## α-cristobalite SiO2 (P43212), +1% uniaxial strain along [110]
PBE0@PBE results
calculated E$_{g}$^dir: 8.004 eV
lab value: unstrained SiO2 (P42/mnm): optical gap 8.75 eV (single crystal, 290 K, optical absorption threshold)

## Ti8CN3 (P2/m)
r2SCAN results
volume: 13 Å^3/atom